DFT results

Within r2SCAN+rVV10, the (0 1 0) face of intermetallic CaThIr (Cmcm) is found to have a surface energy γ of 0.5 J m⁻². Within PBEsol, TaC on 1.2 nm HfO2 and 0.4 nm SiO2, oxygen plane with 3 C is found to have an interface separation work (W_sep) of 8.99 J m⁻². double perovskite Br6Cs2NaSc was studied in r2SCAN, where its magnetization M equals 0.0 μB/atom. breithauptite (NiSb) (P6_3/mmc) was studied in r2SCAN+rVV10, where its mean atomic volume equals 17 Å^3/atom. When it is measured, the volume is 17.28 Å³/atom (diffraction). the rhodium tin boride Rh3SnB (P4/mbm) was studied in r2SCAN, where its magnetization M equals 0.0 μB/atom. PdCuZn2 (P4/mmm) was studied in r2SCAN, where its magnetization M equals 0.0 μB/atom. (Ca11Y1)(Al4Sc3Mg1)(Si9Ge3)O48:Ce garnet was studied in PBEsol, where its cell constant of the host material (a) equals 12.079 Å. the potassium lithium copper fluoride K2LiCuF4 (P4/mmm) was studied in r2SCAN, where its mean atomic volume equals 16 Å^3/atom. Within RPBE, the (1 1 0) face of intermetallic Y2PdAg (Fm-3m) is found to have a DFT-RPBE adsorption energy E_ads of O of -2.37 eV. Ge2O7SrZr (C2) was studied in HSE06, where its theoretical minimum direct band gap equals 5.81 eV. intermetallic NdZnGa (P6_3mc) was studied in r2SCAN, where its mass density equals 7.11 g cm⁻³ and its DOS(E_F) equals 0.113 per eV per atom. the nickel palladium antimonide Ni3Pd2Sb6 (P3m1) was studied in r2SCAN, where its mass density equals 8.56 g cm⁻³, its energy of cohesion equals 3.67 eV atom⁻¹ and its DOS(E_F) equals 0.402 per eV per atom. GaN: GaN with 1 C, 1 Mg and 1 H added, and 2 Ga removed, in charge state +1, structure 8d2c77 was studied in PBEsol, where its energy relative to the initial configuration equals -2.20 eV. intermetallic Zr2ReTc (Fm-3m) was studied in r2SCAN+rVV10, where its mean atomic volume equals 18 Å^3/atom. NaCu3TiSe4 (P-43m) was studied in r2SCAN, where its electronic part of the relative permittivity at the r²SCAN level equals 6.30. Within PBE, intermetallic YScNi (P-62m) is found to have a mean atomic volume of 21 Å^3/atom.